First-principles data

## Ni6InGa (P4/mmm)
DFT (PBEsol) results
V/N: 11.7 Å³/atom

## chalcopyrite CuFeS2
N12 results
remark: not the ground state; doubtful
V/N: 16.0 Å³/atom
experiment: volume = 18.22 Å³/atom (diffraction)

## LiO2 (Pa-3)
r2SCAN meta-GGA results
V/N: 9.1 Å³/atom
experiment: LiO2 (Fm-3m): volume = 8.59 Å³/atom (diffraction)

## HfZr3S8 (R-3m)
r2SCAN+D3(BJ) results
V/N: 23.1 Å³/atom

## Ba2GeP2 (P21/c)
PET-MAD-S 1.6 (machine-learned potential) results
V/N: 29.9 Å³/atom

## ordered PbS0.5Se0.5 (I41/amd)
DFT (PBEsol) results
V/N: 27.1 Å³/atom

## Hf3Zn2Pb (P4/mmm)
DFT (PBEsol) results
V/N: 19.2 Å³/atom

## Sc3In2Te6 (C2/m)
SevenNet-l3i5 (machine-learned potential) results
V/N: 34.0 Å³/atom

## BeZnS2 (Pmn21)
DFT (PBEsol) results
V/N: 16.6 Å³/atom

## RuO3 (P6322)
r2SCAN meta-GGA results
V/N: 10.5 Å³/atom

## NaPb4B3N6 (Im-3m)
HISS results
V/N: 15.3 Å³/atom

## Ba2La2CuAgO8 (Amm2)
SevenNet-l3i5 (machine-learned potential) results
V/N: 15.4 Å³/atom